Calculated properties

Within DFT (PBEsol), Fe2Pt3AuNi2 in No. 25 is found to have a net magnetization of 1.11 μB per atom.
Experimentally, Sn3SSe5 (alloy, P-3m1) has an optical gap of 1.41 eV (300 K, piezoreflectance). Sn3SSe5 in No. 156 was studied in r²SCAN+rVV10, where its calculated bandgap equals 0.72 eV.
Experiment gives HfS3 (monoclinic ZrSe3-type, P21/m) a smallest direct gap of 2.3 eV (nanostructure, UV-vis-NIR absorption). Within PBE0, HfS3 in No. 11 (+4.5% biaxial strain in the (001) plane) is found to have a calculated smallest direct gap of 2.964 eV.
NbMo2ReS8 in P-6m2 (-1.6% biaxial strain in the (0001) plane) was studied in PBE+D3(BJ), where its unit-cell parameter a equals 3.151 Å, its c-axis lattice parameter equals 23.86 Å, its density equals 5.886 g/cm³, its mean NN distance equals 2.406 Å, its shortest S–X distance (X in the first shell) equals 2.390 Å and its longest S bond length in the first coordination shell equals 2.434 Å.
A nanosheet of WSTe (+1% biaxial strain in its plane) was studied in DFT (PBE), where its mean NN distance equals 2.545 Å, its separation of the outermost nuclei along the surface normal equals 3.367 Å, its shortest W–X distance (X in the first shell) equals 2.452 Å and its longest W bond length in the first coordination shell equals 2.731 Å.
InAlGa2O6 in No. 8 was studied in DFT (PBEsol), where its hole eff. mass (directional harmonic avg.) equals 1.177 m_e.
Within DFT (PBE), Ti3AuC in No. 221 is found to have a calculated bandgap of 0.00 eV.
Within DFT (PBEsol), Y2ScBN4 in No. 10 is found to have an E_f of -0.91 eV/atom.